At the HSE level, the (10-10) surface of ordered PbS<sub>0.75</sub>Se<sub>0.25</sub> in R-3m (6.2 Å film) shows a calculated smallest direct gap of 0.869 eV. According to optB88-vdW, a sheet of ordered GaTe<sub>0.5</sub>Se<sub>0.5</sub> in P6<sub>3</sub>mc (2 layers) has a calculated smallest direct gap of 0.848 eV. In the lab, GaTe0.5Se0.5 (alloy, monoclinic, C2/m) shows a band gap of 1.8 eV (nanostructure, photoluminescence).